At the PW91 level, ordered Hf0.5Zr0.5O2 (space group I41/a, no. 88) (remark: doubtful: it includes the strain energy of another functional's geometry) shows a ΔHf of -3.57 eV/atom.

At the PBEsol level, Mo2IrCu (space group Pmm2, no. 25) shows a first-shell Ir bond distance (max.) of 2.793 Å.

According to LDA, AuCuSn2 (space group P-3m1, no. 164) (+3% uniaxial strain along [0001]) has a cell volume per atom of 20.0 Å³ per atom.

According to PBE+D3, ordered In0.5Ga0.5Sb0.75P0.25 (space group R3m, no. 160) has an electronic DOS g(EF) of 0.112 states/eV per atom.

According to PBE, CoCuAl2 (space group Fm-3m, no. 225) has a ρ_calc of 5.866 g/cm^3, a mean distance to the closest neighbouring atom of 2.531 Å, a length of lattice vector a of 5.846 Å and a mean Co-site bond distance (CN = 8) of 2.531 Å.

According to MACE-MPA-0 (machine-learned potential), AuAg7InBi (space group Pm) has a shear modulus (VRH average) of 12.77 GPa, an aggregate Young's modulus Y (VRH) of 35.53 GPa, a Poisson's ratio (Hill) of 0.392, a polycrystalline longitudinal sound velocity of 2.648 km s⁻¹, a polycrystalline transverse sound velocity of 1.118 km s⁻¹ and a ΘD (elastic) of 137.0 K.

At the rev-vdW-DF2 level, NbSbBr (space group P3m1, no. 156) shows a mean density of states in a window of roughly ±0.2 eV centred on EF of 0.819 states/eV per atom and an average vF of 3.206 10⁵ m/s.

According to PBEsol, MgPbAl4O8 (space group F-43m, no. 216) has a shear modulus (VRH average) of 45.59 GPa, an aggregate Young's modulus Y (VRH) of 125.6 GPa, a single-crystal elastic constant C11 of 224.8 GPa, a single-crystal elastic constant C12 of 143.9 GPa and a single-crystal elastic constant C44 of 49.38 GPa.

At the PBE level, Cs2MoHgF6 (space group Fm-3m, no. 225) shows a ΔHf of -2.37 eV/atom.

According to PBE, ZnWO4 (space group P2/c, no. 13) (+0.5% biaxial strain in the (001) plane) has a cell volume per atom of 11.5 Å³ per atom. Measurements on unstrained ZnWO4 (P2/c) find a volume of 11.03 Å³/atom (diffraction).

According to HSE06, AgCuO (space group Cmme) (+1% uniaxial strain along [001]) (remark: doubtful: the step to a band edge, which was taken from another method's bands, may not hold here) has a computed band gap of 1.56 eV.

At the revPBE level, double perovskite Ba2LaIrO6 (space group R-3, no. 148) (-1.2% biaxial strain in the (0001) plane) shows a magnetization M of 0.20 Bohr magnetons per atom.

At the Stillinger-Weber (force field) level, Cd5HgS5Se (space group P31m, no. 157) shows a single-crystal elastic constant C44 of 33.95 GPa, a Poisson's ratio (Hill) of 0.248, a polycrystalline longitudinal sound velocity of 4.470 km s⁻¹, a polycrystalline transverse sound velocity of 2.587 km s⁻¹ and a ΘD (elastic) of 291.1 K.

According to PBEsol, ordered InAs0.75Sb0.25 (space group Cm, no. 8) (+1% biaxial strain in the (001) plane) has a length of lattice vector a of 16.41 Å, a lattice parameter b of 4.421 Å, a cell parameter along the c axis of 7.538 Å, a ρ_calc of 5.558 g/cm^3, a mean distance to the closest neighbouring atom of 2.669 Å and a smallest first-neighbour distance of arsenic of 2.641 Å.

According to PBE, Bi7Sb (space group R3m, no. 160) (+2% uniaxial strain along [0001]) has a strain energy per atom of 0.960 meV atom⁻¹ and an axial stress under uniaxial loading (tensile positive) of 0.429 GPa.

According to BLYP, cubic SrNbO3 (-2.25% biaxial strain in the (110) plane) has a cell volume per atom of 13.5 Å³ per atom. Experiment gives unstrained SrNbO3 (Pnma) a volume of 13.07 Å³/atom (diffraction).